Calculated properties

Formula  Space group  System  Theory  Remark  Result  experimental value
tetragonal diplatinum silicide  -  (001) in-plane biaxial strain of +0.5%  PBEsol  -  a-axis length 3.949 Å; c lattice constant 5.908 Å; crystal density 15.08 g/cm3; mean nearest-neighbor separation 2.466 Å; minimum first-shell distance around Si 2.466 Å; distance from silicon to the furthest atom in its first coordination sphere 2.466 Å  unstrained Pt2Si (I4/mmm): a = 3.933, c = 5.91 Å, density = 16.268 g/cm³ (X-ray)
wurtzite ZnS  P63mc  +1% uniaxial strain along [0001]  PET-OMat-S (machine-learned potential)  without LO-TO splitting  ω_max(Γ) 316 cm-1  unstrained ZnS (F-43m): highest zone-centre phonon = 278 cm⁻¹ (at 16 K, by Raman scattering)
antifluorite disodium sulfide  -  -  LDA (VWN)  -  calculated band gap 2.3 eV  -
Ti2CN  #166  -  AM05  -  volume per atom 10 Å³/atom  -